Computed values

Compound & Symmetry & Method & Volume per atom [Å^3/atom] & observed \\
\hline
FeO & P42/mmc & r2SCAN+U & 12 & FeO (R-3m): volume 10.04 Å³/atom (12 K, diffraction) \\